## SnNi2LaSi (I4mm, #107), As_Si, 1/5 substitution
PET-OMAD-S (machine-learned potential) results
energy of substitution: -0.29 eV

## ZrHfGe2O8 (I-4, #82)
MACE-MPA-0+D3(BJ) (machine-learned potential) results
shear modulus (VRH average): 94.47 GPa
isotropic Young's modulus in the Voigt–Reuss–Hill (VRH) scheme: 247.9 GPa
C11: 400.2 GPa
C12: 152.7 GPa
C13: 141.4 GPa
C33: 318.6 GPa

## In2GaAlO6 (P-6m2)
HSE06@PBE results
calculated widest DOS gap near the Fermi level E_F: 3.521 eV
calculated occupied-unoccupied gap: 3.521 eV

## WMoN2 (P63/mmc)
DFT-PBE results
density of states within about 0.4 eV of the Fermi energy: 0.382 states/eV per atom

## Al2IrMg (Fm-3m, #225), Cu_Mg, 1/8 substitution
DFT-PBE results
unit-cell parameter a: 6.194 Å
avg. dopant–NN distance (8 neighbors): 2.583 Å
relative variation of the volume per atom: -0.907 %

## Co2Fe3 (010) surface (Fmmm, #69), 7.9 Å thick layer
DFT-PBEsol results
nearest-neighbor distance averaged over all atoms: 2.376 Å
slab thickness d between the centres of the outermost atoms: 5.983 Å
shortest interatomic contact: 2.346 Å

## thallium monoselenide (10-10) surface (P63/mmc, #194), 17.9 Å thick layer
PBE+D3(BJ) results
remark: doubtful: it includes the strain energy of another functional's geometry
surface energy σ: 0.25 J/m^2

## Si3C2Ge (P21), P substituting for C (site 1 of 2), 1 in 8
DFT-PBEsol results
remark: doubtful
total spin magnetic moment of the cell: 0.091 μB
highest spin moment of any atom: 0.001 μB

## SnAl2CdSb4 (Cm, #8)
PET-MAD-S 1.6 (machine-learned potential) results
shear modulus (VRH average): 21.49 GPa
isotropic Young's modulus in the Voigt–Reuss–Hill (VRH) scheme: 55.74 GPa
ν_H: 0.297
polycrystalline longitudinal sound velocity: 3.854 km s⁻¹
isotropic aggregate V_S: 2.072 km s⁻¹
Debye temperature from elastic wave velocities: 216.9 K

## tetragonal thallium indium selenide (I4/mcm, #140)
HSE06@PBE results
calculated E_g: 0.89 eV
expt.: band gap 1.18 eV (300 K, optical absorption edge)

## Ga5AlP3As3 (Pm), Bi substituting for As (site 2 of 3), 1 in 6
DFT-r2SCAN results
calculated widest DOS gap near the Fermi level E_F: 1.056 eV
calculated occupied-unoccupied gap: 1.056 eV

## rock-salt tantalum monocarbide
DFT-PBE results
volume: 11.2 Å^3/atom
expt.: volume 11.04 Å³/atom (diffraction)

## sinoite (disilicon dinitride oxide), Vac_N (q = 0), supercell size: 30 atoms
DFT-r2SCAN results
total spin magnetic moment of the cell: 1 μB
highest spin moment of any atom: 0.187 μB

## LaAgSb2 (P4/nmm), Bi substituting for Sb (4-fold site), 12.5% Bi
DFT-PBEsol results
density of states within about 0.4 eV of the Fermi energy: 0.350 states/eV per atom

## TiZrSe4 (P2/m, #10), 2D form, 1 layer thick
r2SCAN+SOC results
remark: doubtful: it includes the strain energy of another functional's geometry
E_form: -1.39 eV/atom

## chalcopyrite TlCuSe2
DFT (LDA) results
remark: doubtful: it includes the strain energy of another functional's geometry
E_form: -0.14 eV/atom
expt.: formation enthalpy -98 kJ/mol (at 298 K, by electromotive force measurements)

## Hf3CN2 (P-3m1, #164), B_N, 25% B substitution
DFT-PBE results
density of states within about 0.4 eV of the Fermi energy: 0.282 states/eV per atom

## ZnCdSeTe (11-20) surface (R3m, #160), 6.6 Å thick layer
DFT-PBE results
calculated E_g: 1.53 eV

## CdHgSTe (P2), P substituting for Te (next to 2 Cd and 2 Hg), 1 in 6
DFT-PBE results
energy of substitution: 1.23 eV

## hafnium zirconate (001) surface (P21, #4), 5.2 Å thick layer
PBE0@PBE results
CBM depth below vacuum: 1.04 eV

## orthorhombic perovskite strontium zirconium oxide (100) surface (Pnma, #62), 5.9 Å thick layer
MACE-MPA-0 (machine-learned potential) results
surface energy σ: 0.93 J/m^2

## MoW3S4Te4 (Pm, #6), As_S (site 2 of 4), 1/8 substitution
DFT (LDA) results
density of states within about 0.4 eV of the Fermi energy: 0.284 states/eV per atom

## MnNb (10-10) surface (R-3m, #166), 3.4 Å thick layer
DFT (LDA) results
remark: doubtful
workfunction: 4.11 eV

## alpha-silver difluoride
DFT (LDA) results
volume: 13.0 Å^3/atom
expt.: volume 13.59 Å³/atom (diffraction)

## Ga7AsP3Sb3 (R3)
DFT-PBE results
isotropic aggregate V_S: 2.808 km s⁻¹
Debye temperature from elastic wave velocities: 317.6 K
hole effective mass (harmonic mean over directions): 0.076 m_0

## Ti3ZrSO7 (Cm, #8)
DFT-PBEsol results
E_form: -2.88 eV/atom

## laurite (ruthenium disulphide), I_S, 1/32 substitution
optB88-vdW results
calculated widest DOS gap near the Fermi level E_F: 0.378 eV
calculated occupied-unoccupied gap: 0.000 eV
expt.: undoped RuS2 (Pa-3): band gap 1.4 eV

## Mo2NbWTa2C3N3 (Cm, #8)
DFT-PBEsol results
volume: 10.3 Å^3/atom

## PdAuSn8 (C222), (010) surface, 17.4 Å film
DFT-PBE results
remark: doubtful
density of states within about 0.2 eV of the Fermi energy: 0.481 states/eV per atom

## hafnium titanate (001) surface (P21, #4), 5.0 Å thick layer
DFT (LDA) results
remark: doubtful: it includes the strain energy of another functional's geometry
surface energy σ: 2.71 J/m^2

## MnK6O4 (P63mc, #186), Vac_O (q = 0) (8-fold site), supercell size: 44 atoms
DFT-PBEsol results
total spin magnetic moment of the cell: 20 μB
highest spin moment of any atom: 3.613 μB

## PbSnGe2 (11-20) surface (P3m1, #156), 4.5 Å thick layer
DFT-PBE results
surface energy σ: 0.44 J/m^2